## anatase HfO₂ (I4₁/amd)
GGA-PBE results
calculated Eg^dir: 4.677 eV
measured: HfO2 (monoclinic, P21/c): smallest direct gap = 5.61 eV (powder, 300 K, diffuse reflectance)

## HfSiC₂ (R3m)
GGA-PBE results
calculated Eg^dir: 1.272 eV

## HfSiO4 (Cmmm)
GGA-PBE results
calculated Eg^dir: 1.786 eV

## NaYAsBr (R3m)
revPBE results
calculated Eg^dir: 2.182 eV

## Zr2TiGeO8 (Cm)
B3LYP results
calculated Eg^dir: 5.447 eV

## PbSi₅N₈ (F4̄3m)
GLLB-SC results
calculated Eg^dir: 3.646 eV

## CsSbF₆ (R3̄)
HSE06@PBE results
calculated Eg^dir: 7.878 eV

## InAlN₂ (P3m1)
r2SCANh+SOC results
calculated Eg^dir: 1.892 eV
measured: Al0.5In0.5N (alloy, wurtzite, P63mc): optical gap = 2.56 eV (film, sputtered on sapphire, degenerate n-type 10^20-10^21 cm-3, Burstein-Moss shifted)